Computed values

Pt₂RbKCs₂C₄ in Cm, -1% isotropic strain within the (010) plane
functional: DFT-PBEsol
remark: without LO-TO splitting
highest phonon wavenumber at q = 0 (without LO–TO splitting): 1844 1/cm

ZnMgSe₂ in R3m
functional: GW (G0W0@PBE)
calculated energy band gap: 2.88 eV

Ba2InPO6 in Fm-3m, on the lattice of Ba2InSbO6
functional: HISS+SOC
calculated energy band gap: 1.73 eV

Cu2HgPbSe2Te2 in Fmm2
functional: r2SCAN+rVV10
heat of formation: -0.17 eV per atom

TiSe₃ (titanium triselenide) in P2₁/m, shear strain of +3.6% between the [010] and [100] directions
functional: r2SCAN+D3(BJ)
lowest optical phonon frequency at Γ (imaginary shown as negative): 48.86 1/cm

Hg₂Cd₅S₆Se in Imm2, ε_[100] = +1%, uniaxial
functional: Stillinger-Weber (force field)
lowest optical phonon frequency at Γ (imaginary shown as negative): 40.13 1/cm

Pb₂Hf in Cmcm
functional: DFT-r2SCAN
DOS within ~0.2 eV of EF: 0.364 states/eV per atom

PbIn₂Br₂I₂ in C2/m, +1.6% isotropic strain within the (100) plane
functional: DFT-PBEsol
remark: without LO-TO splitting
highest phonon wavenumber at q = 0 (without LO–TO splitting): 113 1/cm

AlIn₂GaN₄ in Cmmm
functional: DFT-HSE06
calculated energy band gap: 1.77 eV

MnMgC₂O₆ in R-3, -0.5% isotropic strain within the (10-10) plane
functional: SOGGA11
calculated energy band gap: 2.59 eV

Eu₂O₂Se in P-3m1, under uniaxial strain of -3% in the [11-20] direction, other dimensions fixed
functional: DFT-r2SCAN
remark: without LO-TO splitting
highest phonon wavenumber at q = 0 (without LO–TO splitting): 413 1/cm

AlB₃N₃As in Cm
functional: DFT-HSE06
remark: doubtful: it includes the strain energy of another functional's geometry
heat of formation: -0.55 eV per atom

Bi₄Ga₃InS₄ in P1
functional: HSE06+D3(BJ)
calculated energy band gap: 0.72 eV

SnF₄ (stannic fluoride) in I-43m, at a pressure of 6 GPa
functional: r2SCAN+D3(BJ)
lowest optical phonon frequency at Γ (imaginary shown as negative): -163.8 1/cm

chalcopyrite magnesium silicon diphosphide, shear strain of +2.25% between the [100] and [001] directions
functional: DFT-r2SCAN
remark: without LO-TO splitting
highest phonon wavenumber at q = 0 (without LO–TO splitting): 483 1/cm

Lu2ZrRh in P4/mmm
functional: DFT (LDA)
remark: doubtful: it includes the strain energy of another functional's geometry
heat of formation: -0.38 eV per atom

stannite Cu2CdSnSe4 in I-42m, +3% uniaxial strain along [001]
functional: DFT-PBEsol
volume per atom: 24.1 Å³/atom
measured: unstrained Cu2CdSnSe4 (I-42m): volume = 24.26 Å³/atom (diffraction)

HgCaF₄ in P4/mmm, 1/1 superlattice
functional: PET-MAD-S 1.6 (machine-learned potential)
K0: 93 GPa

ScZrGa in I4mm
functional: DFT-r2SCAN
K0: 91 GPa

TaRuRhGa in F-43m
functional: DFT-HSE06
lowest optical phonon frequency at Γ (imaginary shown as negative): 138.6 1/cm

ScZnIn in F-43m
functional: HSE12s
DOS within ~0.2 eV of EF: 0.192 states/eV per atom
average Fermi velocity: 4.875 10⁵ m/s
G_VRH: 46.41 GPa
Hill-averaged Young's modulus: 113.8 GPa
elastic constant C11: 121.7 GPa
elastic constant C12: 42.96 GPa

Hg2Zn3S4Se in R3m
functional: r2SCAN0
calculated smallest valence-to-conduction band gap at the same k-point: 2.147 eV

Ga₂InTe₂Se in Cm
functional: HSE06+D3(BJ)
calculated smallest valence-to-conduction band gap at the same k-point: 1.772 eV

Al₃GaN₄ in Amm2
functional: DFT-HSE06
calculated energy band gap: 4.43 eV
measured: Al0.75Ga0.25N (alloy, wurtzite, P63mc): band gap = 5.25 eV (film, 300 K, deep-UV photoluminescence)